When NaLi$_2$F$_3$ (P2/m, No. 10) is calculated with DFT (PBEsol), the heat of formation is -2.83 eV/atom. We ran DFT (PBE) on YSc$_2$InN$_4$ (I$\bar{4}$m2, No. 119) (ε$_{biax}$ = -2% in the (001) plane) and found that its cell volume per atom is 12.5 Å3/atom. When SnSiO$_4$ (C222$_1$, No. 20) (ε$_{biax}$ = +1% in the (001) plane) is calculated with DFT (PBEsol), the d$_{max}$ from O to its first coordination shell is 1.645 Å. When CaCuAlSb2 (P3m1) (+1.5% biaxial strain in the (0001) plane) is calculated with DFT (PBEsol), the cell volume per atom is 25.7 Å3/atom. When HfZr$_3$C$_4$ (P4/mmm, No. 123) (ε$_{biax}$ = +1% in the (001) plane) is calculated with DFT (r2SCAN), the average DOS within approximately ±0.2 eV of the Fermi level is 0.127 states/eV per atom. When TiNb3Ru4 (P4/mmm) (-2.4% biaxial strain in the (001) plane) is calculated with DFT (PBEsol), the calculated band gap E$_g$ is 0.00 eV. We ran r2SCAN+rVV10 on rock salt boron nitride and found that its cell volume per atom is 5.3 Å3/atom. In experiments on BN (F-43m), the volume is 5.91 Å³/atom (diffraction). When a 2D sheet of Mo$_2$Se$_2$TeS (biaxial strain ε$_∥$ = +1.5%) is calculated with DFT (PBE), the lowest Γ-point phonon frequency excluding acoustic modes (imaginary reported as negative) is 94.77 1/cm. We ran DFT (r2SCAN) on CsGaO$_2$ (Fd$\bar{3}$m, No. 227) (5 GPa) and found that its cell length a is 8.296 Å, its crystallographic density D$_x$ is 5.458 g/cm^3, its mean NN distance is 2.207 Å, its smallest first-neighbour distance of cesium is 3.440 Å, its d$_{max}$ from Cs to its first coordination shell is 3.592 Å and its ΔV/V is -4.804 %. We ran AM05 on Ta$_2$Nb$_3$N$_5$ (R$\bar{3}$m, No. 166) and found that its calculated band gap E$_g$ is 0.00 eV. When In$_2$Cu (P4/mmm, No. 123) (20 GPa) is calculated with SCAN, the average DOS within approximately ±0.2 eV of the Fermi level is 0.260 states/eV per atom. When cubic indium mononitride is calculated with DFT (PBEsol), the G$_{Hill}$ is 52.79 GPa, the isotropic Young's modulus in the Voigt–Reuss–Hill (VRH) scheme is 140.1 GPa, the relative energy vs. the wurtzite polymorph is 10.69 meV atom⁻¹, the ν$_H$ is 0.327, the H$_V$ (empirical estimate) is 7.971 GPa and the polycrystalline longitudinal sound velocity is 5.455 km s⁻¹. Measurements on InN (P63mc) find a Vickers hardness of 11.2 GPa. When ThOs$_2$Ge$_2$ (I4/mmm, No. 139) is calculated with SevenNet-0 (machine-learned potential), the cell volume per atom is 18.7 Å3/atom. When Fe$_3$Pt$_2$Ni$_5$ (C2/m, No. 12) is calculated with DFT (PBE), the smallest first-neighbour distance of iron is 2.470 Å and the d$_{max}$ from Fe to its first coordination shell is 2.633 Å. We ran DFT (PBEsol) on BeCd$_3$Zn$_2$S$_6$ (P3m1, No. 156) and found that its electron effective mass is 0.17 m_0. We ran DFT (PBEsol) on Sc$_3$GaN$_4$ (R$\bar{3}$m, No. 166) and found that its lowest Γ-point phonon frequency excluding acoustic modes (imaginary reported as negative) is 108.4 1/cm, its average electronic part of the relative permittivity is 10.35 and its isotropically averaged refractive index n(λ → ∞) is 3.218.